Calculated properties

Q: What does r²SCAN give for MgIn2O4 (magnesium indium oxide) (Imma, No. 74)?
A: The unit-cell edge length a is 6.242 Å, the unit-cell parameter b is 6.358 Å and the c-axis length is 8.843 Å.

Q: What does r²SCAN give for a substitutional Ga impurity at the In site (Ga_In) (3-fold site) in In5Ba3 (P63/mmc, No. 194) (1 of 20 replaced)?
A: The unit-cell edge length a is 6.371 Å, the c-axis length is 15.40 Å, the mean dopant–neighbour distance over the 3 closest atoms is 2.880 Å and the relative change in mean atomic volume is -0.866 %.

Task: estimate the r²SCAN result for a substitutional Ir impurity at the Si site (Ir_Si) in akimotoite (magnesium metasilicate) (1 of 14 replaced).
Answer: unit-cell edge length a 4.769 Å, c-axis length 13.57 Å, mean dopant–neighbour distance over the 6 closest atoms 1.984 Å and relative change in mean atomic volume 1.722 %

Q: What does r²SCAN give for a substitutional Ni impurity at the Pt site (Ni_Pt) (site 2 of 2) in Pt6WV (P-6m2, No. 187) (1 of 18 replaced)?
A: The unit-cell edge length a is 5.470 Å, the c-axis length is 4.570 Å, the mean dopant–neighbour distance over the 12 closest atoms is 2.719 Å and the relative change in mean atomic volume is -1.211 %.

Q: What does HSE06 give for a substitutional N impurity at the O site (N_O) in BaH4O2Br2 (C2/c, No. 15) (1 of 16 replaced)?
A: The unit-cell edge length a is 10.54 Å, the unit-cell parameter b is 7.248 Å, the c-axis length is 8.424 Å, the mean dopant–neighbour distance over the 2 closest atoms is 1.026 Å and the relative change in mean atomic volume is 0.389 %.

Task: estimate the HSE06 result for Ga2Se2Te (I41md, No. 109).
Answer: unit-cell edge length a 7.349 Å and c-axis length 10.88 Å
In the lab, it shows a = 7.261, c = 10.72 Å (diffraction).

Task: estimate the r²SCAN result for a substitutional Ta impurity at the Y site (Ta_Y) (12-fold site) in RuY3I3 (P21/m, No. 11) (1 of 12 replaced).
Answer: unit-cell edge length a 8.802 Å, unit-cell parameter b 4.205 Å, c-axis length 12.39 Å, ⟨dNN⟩ at the dopant site 2.335 Å and relative change in mean atomic volume 0.216 %

Task: estimate the r²SCAN result for a substitutional Sn impurity at the Mg site (Sn_Mg) in GaIn9Mg2 (P4/mmm, No. 123) (1 of 4 replaced).
Answer: unit-cell edge length a 4.637 Å, c-axis length 13.81 Å, mean dopant–neighbour distance over the 12 closest atoms 3.317 Å and relative change in mean atomic volume 2.004 %

Q: What does r²SCAN give for a substitutional O impurity at the N site (O_N) (site 3 of 8) in Al3Ga5N8 (R3m, No. 160) (O doping level: 12.5%)?
A: The unit-cell edge length a is 3.150 Å, the c-axis length is 62.60 Å, the mean dopant–neighbour distance over the 4 closest atoms is 2.020 Å and the relative change in mean atomic volume is 1.722 %.

Task: estimate the PBEsol result for a substitutional vanadium impurity at the Zr site in Ga5IrZr (P4/mmm, No. 123) (1 of 4 replaced).
Answer: unit-cell edge length a 4.211 Å, c-axis length 6.552 Å, mean dopant–neighbour distance over the 14 closest atoms 2.904 Å and relative change in mean atomic volume -1.358 %

Q: What does r²SCAN give for a substitutional Sn impurity at the Ge site (Sn_Ge) in Y5Ge3C (P63/mcm, No. 193) (Sn doping level: 8.33%)?
A: The unit-cell edge length a is 8.510 Å, the c-axis length is 6.523 Å, the mean dopant–neighbour distance over the 7 closest atoms is 3.157 Å and the relative change in mean atomic volume is 1.061 %.

Task: estimate the r2SCAN+D3(BJ) result for a substitutional Bi impurity at the Te site (Bi_Te) (6-fold site) in Te4O9 (R-3, No. 148) (1 of 8 replaced).
Answer: unit-cell edge length a 9.429 Å, c-axis length 14.42 Å, mean dopant–neighbour distance over the 6 closest atoms 2.111 Å and relative change in mean atomic volume 1.969 %

Task: estimate the r2SCAN+D3(BJ) result for Hf2STe3 (C2/m, No. 12).
Answer: unit-cell edge length a 17.57 Å, unit-cell parameter b 3.889 Å and c-axis length 13.41 Å

Task: estimate the r²SCAN result for Y substituting for Ca (10-fold site) in Ca5Pt2 (P-1) (1 in 20).
Answer: unit-cell edge length a 6.672 Å, unit-cell parameter b 7.619 Å, c-axis length 8.676 Å, mean dopant–neighbour distance over the 2 closest atoms 2.797 Å and relative change in mean atomic volume -0.168 %

Task: estimate the r²SCAN result for Ba4Zn4N (I4/mmm).
Answer: unit-cell edge length a 7.918 Å and c-axis length 8.672 Å

Task: estimate the r²SCAN result for Si substituting for Sb in AgCuSb (P4/nmm) (1 in 8).
Answer: unit-cell edge length a 4.181 Å, c-axis length 6.312 Å, mean dopant–neighbour distance over the 9 closest atoms 2.654 Å and relative change in mean atomic volume -2.267 %

Task: estimate the r²SCAN result for a substitutional Mn impurity at the Cu site (Mn_Cu) in quadruple perovskite Cu3Fe4SrO12 (1 of 6 replaced) (remark: doubtful).
Answer: unit-cell edge length a 7.308 Å, mean dopant–neighbour distance over the 4 closest atoms 1.913 Å and relative change in mean atomic volume 1.141 %

Task: estimate the r²SCAN result for a substitutional Ag impurity at the Cu site (Ag_Cu) (site 2 of 4) in Cu4Ca3Sr (P3m1, No. 156) (1 of 16 replaced).
Answer: unit-cell edge length a 4.192 Å, c-axis length 14.78 Å, mean dopant–neighbour distance over the 3 closest atoms 2.535 Å and relative change in mean atomic volume 1.212 %

Task: estimate the r²SCAN result for a substitutional Bi impurity at the Ni site (Bi_Ni) in spinel nickel germanate (1 of 8 replaced).
Answer: unit-cell edge length a 8.405 Å, mean dopant–neighbour distance over the 6 closest atoms 2.295 Å and relative change in mean atomic volume 6.812 %

Q: What does r²SCAN give for a substitutional Cl impurity at the F site (Cl_F) in NbRb2F6 (P-3m1, No. 164) (1 of 18 replaced)?
A: The unit-cell edge length a is 6.183 Å, the c-axis length is 4.793 Å, the ⟨dNN⟩ at the dopant site is 2.437 Å and the relative change in mean atomic volume is 6.040 %.

Task: estimate the r²SCAN result for Y5SnS4 (I4/m).
Answer: unit-cell edge length a 8.988 Å, c-axis length 5.702 Å, D_calc 4.985 g/cm³, average nearest-neighbor distance 2.785 Å and shortest interatomic distance d_min 2.768 Å

Task: estimate the r²SCAN result for Sr substituting for Rb in Rb2AcOsO6 (Fm-3m) (1 in 8).
Answer: unit-cell edge length a 8.686 Å, mean dopant–neighbour distance over the 12 closest atoms 2.959 Å and relative change in mean atomic volume -0.738 %

Task: estimate the r²SCAN result for RhLuNaSb (Imm2, No. 44).
Answer: unit-cell edge length a 4.747 Å, unit-cell parameter b 4.750 Å, c-axis length 6.712 Å, D_calc 9.273 g/cm³, average nearest-neighbor distance 2.907 Å and average distance d_avg from Na to the 8 nearest atoms 2.907 Å

Q: What does r²SCAN give for Ni2IrLa (R3m, No. 160)?
A: The unit-cell edge length a is 4.234 Å, the c-axis length is 14.59 Å, the D_calc is 9.865 g/cm³, the average nearest-neighbor distance is 2.503 Å and the shortest interatomic distance d_min is 2.448 Å.